DFT results

Task: estimate the PBEsol result for W4Mo in Fmmm.
Answer: lattice parameter along the a axis 3.149 Å, cell length b 4.451 Å, lattice parameter c 22.30 Å, theoretical density 17.67 g/cm³, nearest-neighbor distance averaged over all atoms 2.724 Å and minimum distance between any two atoms 2.723 Å

Task: estimate the r2SCAN result for magnesium metavanadate (MgV2O6) in C2/m.
Answer: lattice parameter along the a axis 9.741 Å, cell length b 3.447 Å and lattice parameter c 7.014 Å
Experiment gives it a = 9.279, b = 3.502, c = 6.731 Å (powder, X-ray diffraction, on the paper's own axes).

Q: What does r2SCAN give for Si substituting for Al (site 2 of 4) in AgAl in Pm (1 in 16)?
A: The lattice parameter along the a axis is 5.640 Å, the cell length b is 2.890 Å, the lattice parameter c is 8.051 Å, the mean dopant–neighbour distance over the 12 closest atoms is 2.837 Å and the relative change in volume per atom is -0.188 %.

Q: What does PBEsol give for GaAl in Cm?
A: The lattice parameter along the a axis is 9.766 Å, the cell length b is 2.925 Å, the lattice parameter c is 7.809 Å, the theoretical density is 4.738 g/cm³, the nearest-neighbor distance averaged over all atoms is 2.835 Å and the β angle of the conventional unit cell is 114.3 deg.

Task: estimate the PBEsol result for Ga2PAs in R3m.
Answer: lattice parameter along the a axis 3.924 Å and lattice parameter c 38.41 Å

Task: estimate the PBEsol result for a substitutional Se impurity at the P site (SeP) (site 2 of 2) in Ti2P in P31m (1 in 9).
Answer: lattice parameter along the a axis 6.584 Å, lattice parameter c 3.463 Å, mean dopant–neighbour distance over the 9 closest atoms 2.647 Å and relative change in volume per atom 0.842 %

Q: What does PBEsol give for KCdSb in P4/nmm?
A: The lattice parameter along the a axis is 4.785 Å and the lattice parameter c is 8.158 Å.
When KCdSb (P4/nmm) is measured, a = 4.778, c = 8.277 Å (tetragonal, powder XRD).

Task: estimate the PBE result for InGaP2 in P3m1.
Answer: lattice parameter along the a axis 4.042 Å and lattice parameter c 6.675 Å